1. LaY2PuO8 (Cmmm, #65): HSE calculated direct gap Eg^dir 2.14 eV
2. manganese disulphide (P2_1/c, #14): HSE calculated direct gap Eg^dir 1.66 eV, calculated electronic band gap Eg with SOC included 1.66 eV [experiment: MnS2 (Pa-3): band gap = 2.0 eV (approximate value quoted from Zhou et al.)]
3. Ba3TeO4Cl2 (Amm2, #38): r²SCAN Ba 5p electron count per atom (filled states) 5.9, occupied Ba 5p band center relative to the valence band maximum -10.96 eV, Te 5s electron count per atom (filled states) 1.3, occupied Te 5s band center relative to the valence band maximum -8.06 eV, Te 5p electron count per atom (filled states) 2.0, occupied Te 5p band center relative to the valence band maximum -3.71 eV
4. Sn3SbTe4 (I4/mmm): r2SCAN+rVV10 normalized first moment of the occupied Sb 5p projected density of states about EF -3.47 eV, Te 5s electron count per atom (filled states) 1.8, normalized first moment of the occupied Te 5s projected density of states about EF -11.98 eV, Te 5p electron count per atom (filled states) 4.2, normalized first moment of the occupied Te 5p projected density of states about EF -3.57 eV
5. LaCu8Al4 (I4/mmm, #139): r²SCAN La 5d partial density of states at the Fermi level per eV per La atom 1.01, La 4f partial density of states at the Fermi level per eV per La atom 0.067, Cu 3d partial density of states at the Fermi level per eV per Cu atom 0.11, Al 3p partial density of states at the Fermi level per eV per Al atom 0.39
6. LiScTl2 (P4/mmm, #123): r²SCAN shortest Li–Tl distance 3.06 angstrom, shortest Sc–Tl distance 3.06 angstrom
7. Zr3MnAl3Ge2 (P-62m, #189): r²SCAN average Bader volume per Zr atom 15.5 Å3, average Bader volume per Mn atom 24.3 Å3, average Bader volume per Al atom 10.4 Å3, average Bader volume per Ge atom 26.3 Å3
8. PdCrTeO6 (P42nm): r²SCAN volume scaling exponent of the magnetic moment 0.18, bulk modulus under hydrostatic loading 207 GPa